DFT results

With HSE06, we obtain for cubic NiO in Fm-3m a largest atomic moment of 1.68 μB, a magnetisation of 0.00 T and a lead of parallel spins over the best other order of -107 meV per magnetic atom. Experiment gives it an ordered moment of 1.77 μB (rocksalt (cubic), antiferromagnetic, for Ni).
Calculations on monoclinic FeSbTe in P2$_{1}$/c with r2SCAN yield a shear modulus of 81 GPa and a Young's modulus of 192 GPa.
With r2SCAN, we obtain for orthorhombic AuFe$_{2}$Mn in Pmma a density of 10.61 g/cm³, a cohesive energy of 4.03 eV/atom and a states at Fermi level of 0.579 per eV per atom.
Calculations on tetragonal SnLa$_{2}$Se$_{3}$ in P-4m2 with HSE06 yield a calculated band gap of 0.27 eV.
With r2SCAN+rVV10, we obtain for tetragonal Ru$_{2}$KP$_{2}$ in I4/mmm an energy of formation of -0.71 eV per atom.
Calculations on orthorhombic RuFe$_{2}$O$_{3}$Cl$_{4}$ in Immm (double counting: following, kelvin: 600) with PBEsol+DMFT at 600 K yield a magnetic ions' share of the states at the poorer edge of that gap of 0.0 %.
With r2SCAN+D4, we obtain for trigonal CNCl in P-3m1 an energy of formation of 0.35 eV per atom.
Calculations on cubic Rh$_{3}$ScC in Pm-3m with r2SCAN yield a density of 9.01 g/cm³, an energy above competing phases of 75 meV/atom, a cohesive energy of 6.14 eV/atom and a states at Fermi level of 0.09 per eV per atom.
Calculations on orthorhombic Ag$_{2}$GeS$_{3}$ in Cmc2$_{1}$ with r2SCAN yield an electronic permittivity by r2SCAN of 7.19.
With vdW-DF3-opt2, we obtain for trigonal CdLiI$_{3}$ in P3m1 an exfoliation energy of 17.2 meV/Å².
Calculations on Tl2PbBr4 in I-42d with HSE06 yield a calculated band gap of 2.71 eV.
Calculations on trigonal Ge$_{2}$Sb$_{2}$Te$_{4}$Se in P3m1 with HSE06 yield a calculated least direct gap of 0.74 eV. Experiment gives Ge2Sb2Te4Se (alloy, R-3m) a band gap of 0.59 eV (film, FTIR reflectance and ellipsometry).